ZrTiN [C2/m], (001) surface, 19.7 Å film by vdW-DF-C09 => density of states within about 0.2 eV of the Fermi level 0.920 states/eV per atom
K2NaSbO4 [I-4], neutral K vacancy (site 2 of 2), 32-atom cell, from the pure elements by HSE06 (remark: doubtful: it includes the strain energy of another functional's geometry) => defect formation energy 5.12 eV
LaYNi2Ge4 [C2, #5], Sb_Ge (site 1 of 4), 1-in-16 replacement by PBEsol => density of states within about 0.4 eV of the Fermi level 0.420 states/eV per atom
BaPtAl6 [P4/mmm, #123], neutral v_Ba, 32 atoms per supercell by r2SCAN => density of states within about 0.4 eV of the Fermi level 0.320 states/eV per atom
Mn3FeCoPd2Ni [C2/m, #12] by r2SCAN => net moment 2.30 μB per atom
CeCoC2(010) surface [Cc, #9], 5.2 Å thick film by PBEsol => electron affinity 3.18 eV
YSc4O [Cmcm], In substituting for Y, 1 in 4 by r2SCAN => mean distance from the doped site to its 11 nearest neighbours 3.226 Å
SrSnS2(100) surface [P21/m, #11], 12.6 Å thick film by PBEsol => ionization potential 4.52 eV
Ti6AuGa5(001) surface [Immm, #71], 5.9 Å thick film by LDA => work function 3.92 eV
CuBiS2 [Fdd2] by HSE06 => volume 22.3 Å³ per atom [lab value: CuBiS2 (Pnma): volume = 21.81 Å³/atom (diffraction)]
SrZnGa [P63/mmc, #194] by r²SCAN+SOC => computed band gap 0.00 eV
LaYNiCu(010) surface [Amm2, #38], 7.5 Å thick film by PBEsol => density of states within about 0.2 eV of the Fermi level 0.782 states/eV per atom
BaCu2Ga5(010) surface [Immm, #71], 17.7 Å thick film by r2SCAN => mean distance to the nearest neighbour 2.560 Å, distance between the film's outermost nuclei 16.71 Å, shortest distance between two atoms 2.347 Å
Cu2Ge3O8(110) surface [C2/m, #12], 9.7 Å thick film by HISS (remark: not the ground state) => largest spin moment on one atom 0.816 μB
Heusler MnCo2Si [Fm-3m, #225], Au_Co, 1-in-16 replacement by r2SCAN => lattice constant a 5.645 Å, mean distance from the doped site to its 8 nearest neighbours 2.561 Å, change in volume per atom 3.341 %
Ba2SH2 [P-3m1, #164] by PBEsol => elastic constant C13 25.71 GPa, elastic constant C33 62.53 GPa, elastic constant C44 21.53 GPa, Poisson's ratio (Hill average) 0.272, longitudinal speed of sound in a polycrystal 3.922 km/s, transverse speed of sound in a polycrystal 2.195 km/s
MgAg2GeS4 [Pmn21, #31] by PBEsol+D3 => computed widest gap near the Fermi level 1.122 eV, computed gap between filled and empty levels 1.122 eV
Rb2ZnAsH [P21/m], (010) surface, 8.4 Å film by r²SCAN+SOC => electron affinity 1.11 eV
NbWMo2Si8 [I4/mmm, #139], neutral v_Si (next to 4 Mo, 1 Nb and 5 Si), 24-atom simulation cell, with respect to the elemental phases by MACE-MPA-0 (machine-learned potential) => defect formation energy 2.23 eV
SnPtO4 [Cmmm, #65] by HSEsol => computed band gap 1.36 eV
Sr5Ga2(001) surface [C2/c, #15], 12.1 Å thick film by SCAN+rVV10 => work function 2.86 eV
CdSn2S3 [Imm2, #44], 2D form, 1 layer thick by LDA (remark: doubtful: it relaxed to a cell whose proportions differ from the given one's by over 8%) => energy of formation -0.52 eV per atom
half-Heusler ZrRuSb by PBEsol => density of states within about 0.4 eV of the Fermi level 1.110 states/eV per atom
Cs2Pt2NiSe4 [Fmmm, #69] by r2SCAN => energy of formation -0.83 eV per atom